Calculated properties

PbHfH<sub>6</sub> [C2/m, #12], at the lattice parameters of CaHfH<sub>6</sub>; LDA; mean nearest-neighbour distance: 1.932 angstrom; mean bond length between the Pb site and its 8 nearest neighbours: 2.232 angstrom
Zr<sub>3</sub>NbC<sub>4</sub> [Pm-3m, #221]; r2SCAN; calculated density: 6.851 g/cm³; mean nearest-neighbour distance: 2.325 angstrom; lattice constant a: 4.649 angstrom; mean bond length between the Nb site and its 6 nearest neighbours: 2.325 angstrom
rutile WO<sub>2</sub> [P4<sub>2</sub>/mnm, #136], +2.4% (001) biaxial strain; PBEsol; lattice constant a: 5.086 angstrom; unit cell dimension c: 2.643 angstrom; calculated density: 10.49 g/cm³; mean nearest-neighbour distance: 2.011 angstrom; minimum first-shell distance around O: 2.011 angstrom; largest O–ligand distance in the first coordination shell: 2.064 angstrom; vs experiment: unstrained WO2 (δ, P21/c): density = 10.82 g/cm³ (theoretical (X-ray) density)
Al3InSb4 [Pm-3m]; PBE; computed VBM–CBM gap: 0.00 eV
LaYPt4Ga4 [P4mm], at 4 GPa; PBEsol; ΔV/V: -2.678 %
ScB<sub>2</sub>As<sub>3</sub> [P-6m2, #187]; optB88-vdW; DOS within ~0.4 eV of E<sub>F</sub>: 0.463 states/eV per atom
SrPbTiSnO<sub>6</sub> [Pmmm, #47], under 2.5 GPa; PBE; m<sub>e</sub>*: 0.40 m_0
Ta<sub>3</sub>RuC<sub>2</sub> [P6<sub>3</sub>/mmc, #194]; PBE; DOS within ~0.4 eV of E<sub>F</sub>: 0.515 states/eV per atom
willemite-II Si<sub>3</sub>N<sub>4</sub>, +3% (111) biaxial strain; PBE (remark: without LO-TO splitting); highest optical phonon frequency at Γ: 866 cm^-1; vs experiment: unstrained Si3N4 (P63/m): highest zone-centre phonon = 1047 cm⁻¹ (Raman)
Heusler LuCu2In [Fm-3m], +1.5% shear strain between [110] and [001]; PBE; DOS within ~0.2 eV of E<sub>F</sub>: 0.321 states/eV per atom; average Fermi velocity: 7.253 10⁵ m/s
TaSnPt2Te8 [P2/m], -0.75% biaxial strain in the (001) plane; rev-vdW-DF2; cell volume per atom: 27.6 Å³/atom
HgBe<sub>3</sub>S<sub>3</sub>Se [P3m1, #156]; PBE; cell volume per atom: 17.8 Å³/atom